Computed values

rhombohedral FeThH6 (R-3m) | DD-r2SCANH | calculated largest eigenvalue gap in the neighborhood of the Fermi level 2.819 eV | calculated occupied-unoccupied gap 2.819 eV
rhombohedral WMn3O6 (R3) | HSE06 | calculated largest eigenvalue gap in the neighborhood of the Fermi level 3.208 eV | calculated occupied-unoccupied gap 3.208 eV | highest spin magnetic moment among all atomic sites 4.391 Bohr magnetons; vs measured: ordered moment 4.2 μB (Ni3TeO6-type, for Mn, 5 K, neutron powder diffraction)